Calculated properties

When orthorhombic SrPdInGa3 (Cmcm) is calculated with r2SCAN meta-GGA, the mean density of states in a window of roughly ±0.4 eV centred on EF is 0.344 states/eV per atom, the Hill shear modulus is 32.23 GPa, the Hill Young's modulus EH is 82.09 GPa, the Hill-averaged Poisson ratio is 0.273, the aggregate compressional wave velocity VP is 3.885 km/s and the polycrystalline transverse sound velocity is 2.169 km/s.

When the (100) surface of TaNb6 (I4/mmm) (4.9 Å film) is calculated with HSE06 hybrid DFT, the E_vac − EF is 3.65 eV.

We ran r2SCAN meta-GGA on the neutral point defect Ru_{Rh} (site 2 of 2) in tetragonal Ru2Rh3CoAl6 (I4/mmm) (24-atom cell) and found that its mean density of states in a window of roughly ±0.4 eV centred on EF is 0.304 states/eV per atom.

When trigonal MgHgBeS3 (11-20) (P3m1) (7.7 Å film) is calculated with r2SCAN+rVV10, the calculated band gap Eg is 2.29 eV.

When a (110) film of Ru3PtGeSi3 (about 11 Å thick, with Ga for the outermost Si) is calculated with DFT (PBEsol), the E_vac − EF is 4.79 eV.

When the neutral point defect W_{Rh} in orthorhombic WIr2Rh (Amm2) (32-atom cell, from the pure elements) is calculated with PET-OMAD-S (machine-learned potential), the defect formation enthalpy ΔHf is 0.46 eV.

We ran HSE06 hybrid DFT on a thin film exposing the (11-20) face of Mg2LaZn2Sn2 (about 9 Å thick (on the ordered crystal's own axes), with In for the outermost Mg) and found that its calculated band gap Eg is 0.00 eV.

We ran r2SCAN meta-GGA on the neutral point defect v_{Sb} (site 1 of 3) in monoclinic ordered GaAs0.125Sb0.875 (P2) (32-atom cell, from the pure elements) (remark: doubtful) and found that its defect formation enthalpy ΔHf is 3.17 eV.

When orthorhombic gallium (110) (Cmcm) (13.1 Å film) is calculated with SOGGA (remark: doubtful), the E_vac − EF is 4.10 eV. In experiments on Ga (phase not stated), the work function is 4.2 eV (polycrystal or average over low-index faces).

We ran DFT-LDA on the neutral point defect Y_{Ir} in cubic MgYIr4 (F-43m) (24-atom cell, from the pure elements) (remark: doubtful: it includes the strain energy of another functional's geometry) and found that its defect formation enthalpy ΔHf is 0.35 eV.

We ran r2SCAN+SOC on monoclinic La2Rh2Au (P2/m) and found that its calculated band gap Eg is 0.00 eV.

When the neutral point defect Ga_{N} in orthorhombic ordered Sc3.5Ga1.5N (Cmmm) (24-atom cell) is calculated with DFT (PBEsol), the mean density of states in a window of roughly ±0.4 eV centred on EF is 0.627 states/eV per atom.

When a thin film exposing the (11-20) face of PtPd2Te6 (about 10 Å thick ({10-10} on the underlying hexagonal axes), with S for the outermost Te) is calculated with DFT (PBEsol), the mean nearest-neighbour (NN) spacing is 2.548 Å, the geometric thickness (center to center of the outermost atoms) is 8.234 Å and the nearest-neighbor distance between a substituted site and the rest of the film is 2.400 Å.

When monoclinic ordered In0.2Al0.2Ga0.6P0.6As0.4 (Cm) is calculated with r2SCAN meta-GGA, the me* is 0.11 mₑ.

We ran TASK on In3Ga5P2As6 (P1) and found that its calculated widest gap in the density of states around EF is 1.013 eV and its calculated gap between the highest occupied and lowest unoccupied levels is 1.013 eV.

When the point defect Nb_{Si} in fluorite-type cobalt disilicide (Fm-3m) (1 in 16) is calculated with vdW-DF3-opt2, the substitution energy E_sub is 0.51 eV.

When the point defect Al_{Ga} (8-fold site) in tetragonal Ca2Au4AgGa3 (P-4m2) (16.7% Al) is calculated with TPSS, the mean density of states in a window of roughly ±0.4 eV centred on EF is 0.425 states/eV per atom.

We ran DFT (PBEsol) on monoclinic Pd7Au5 (100) (C2/m) (19.2 Å film) and found that its mean density of states in a window of roughly ±0.2 eV centred on EF is 1.303 states/eV per atom.

When the point defect Ca_{La} in tetragonal LaCu2Zn4 (I4/mmm) (1 in 4) is calculated with r2SCAN+SOC, the substitution energy E_sub is 0.11 eV.

We ran r2SCAN meta-GGA on rhombohedral LaPdAg2In4 (10-10) (R-3m) (4.0 Å film) and found that its mean nearest-neighbour (NN) spacing is 2.800 Å, its film thickness t from the outermost nuclear positions is 3.683 Å and its minimum interatomic distance is 2.625 Å.

We ran r2SCAN+D3(BJ) on a neutral Ba vacancy in BaP2O4H4 (Ccce) (44-atom cell) and found that its average nearest-neighbor outward relaxation at the defect site is 0.457 Å and its largest displacement magnitude among host-lattice atoms is 0.595 Å.

We ran r2SCAN+SOC on tetragonal LaRh4In6 (001) (I-42m) (14.9 Å film) (remark: doubtful: it includes the strain energy of another functional's geometry) and found that its surface energy is 1.19 J/m^2.

We ran rev-vdW-DF2 on the point defect Co_{As} (6-fold site) in alpha-arsenic telluride (C2/m) (1 in 12) and found that its calculated widest gap in the density of states around EF is 0.333 eV and its calculated gap between the highest occupied and lowest unoccupied levels is 0.333 eV. Experiment gives undoped As2Te3 (alpha, monoclinic, C2/m) a band gap of 0.46 eV.

When AgNiTe2 (R-3m) is calculated with r2SCAN+rVV10, the mean density of states in a window of roughly ±0.4 eV centred on EF is 0.527 states/eV per atom.

We ran HSE06 hybrid DFT on monoclinic potassium cyanamide (100) (C2/m) (8.1 Å film) and found that its surface energy is 0.48 J/m^2.

When a thin film exposing the (10-10) face of CrIr5 (about 12 Å thick ({11-20} on the underlying hexagonal axes)) is calculated with DFT (PBEsol), the mean density of states in a window of roughly ±0.2 eV centred on EF is 1.250 states/eV per atom.

We ran EV93 on a two-dimensional structure of monoclinic RhTeBr (P21/m) (1 layer) and found that its calculated lowest direct band-gap energy E_dir is 0.867 eV.

We ran DFT-LDA on the point defect Sb_{As} in monoclinic Tl2CuAsO4 (P21) (1 in 4) (remark: doubtful: it includes the strain energy of another functional's geometry) and found that its substitution energy E_sub is 1.33 eV.

We ran DFT (PBEsol) on Ag substituting for Mg in MgCu3Ga2 (P63/mmc) (1 in 6) and found that its mean density of states in a window of roughly ±0.4 eV centred on EF is 0.275 states/eV per atom.

When tetragonal BaMg2Ge2 (I4/mmm) is calculated with rVV10, the heat of formation is -0.48 eV/atom.

When ZrIn2 (I41/amd) is calculated with r2SCAN meta-GGA, the mean density of states in a window of roughly ±0.4 eV centred on EF is 0.369 states/eV per atom.

When hexagonal LaPt4Ga6 (P-6m2) is calculated with DFT (PBEsol), the heat of formation is -0.80 eV/atom.